Formula  Space group  Case  measured  Theory  Remark  Result
cadmium(II) chloride  R-3m  under +3% shear between [1-100] and [0001]  -  optB88-vdW  -  elastic strain energy 0.496 meV/atom; shear stress 0.202 GPa
Fe2 Pd1 Ru1  P4/mmm  -  -  MACE-MPA-0 (machine-learned potential)  not the ground state  wavenumber of the lowest-lying optical phonon at the Brillouin zone centre (negative if imaginary) 91.25 1/cm
Ti3SiC4  P-43m  -  -  LDA  -  unit-cell parameter a 4.575 Å; calculated density 3.811 g/cm^3; average distance from each atom to its closest neighbor 1.941 Å
thortveitite-type In2Ge2O7  C2/m  at 3 GPa  In2Ge2O7 (C2/m) at ambient pressure: volume = 12.73 Å³/atom (300 K, diffraction)  PET-MAD-S 1.6+D3(BJ) (machine-learned potential)  -  cell volume per atom 12.6 Å³ per atom
trigonal selenium  -  +1.2% isotropic strain within the (11-20) plane  -  PBE+D3(BJ)  -  elastic strain energy 1.541 meV/atom; mean in-plane stress (negative in compression) 0.878 GPa
Nb1 Si4 Ti2 Zr1  Pmmm  +2.4% [001] uniaxial strain  -  PET-OMAD-S (machine-learned potential)  -  elastic strain energy 4.213 meV/atom; uniaxial stress (tension positive) 3.522 GPa
Mo1 S6 Ta1 Zr1  -  freestanding sheet, in the unit cell of MoZrTaSe6  -  PBEsol  -  total magnetic moment per atom 0.11 μB per atom
Li4TaCo3O8  R-3m  -1.5% uniaxial strain along [0001]  -  CHGNet 0.3.0+D3(BJ) (machine-learned potential)  -  elastic strain energy 0.571 meV/atom; uniaxial stress (tension positive) -1.395 GPa
Al1 In1 Sb2  P-4m2  +0.5% isotropic strain within the (001) plane  -  optB86b-vdW  -  theoretical minimum direct band gap 0.489 eV
Al3 Co2 Cu1  C2/m  -  -  PET-OMat-S (machine-learned potential)  -  B_0 132 GPa
Ge3 Pb2 Si1  P3m1  +3% isotropic strain within the (0001) plane  -  PBE  -  theoretical E_g 0.00 eV
YInTaNbO8  P2  -  -  mBJ  -  theoretical E_g 4.50 eV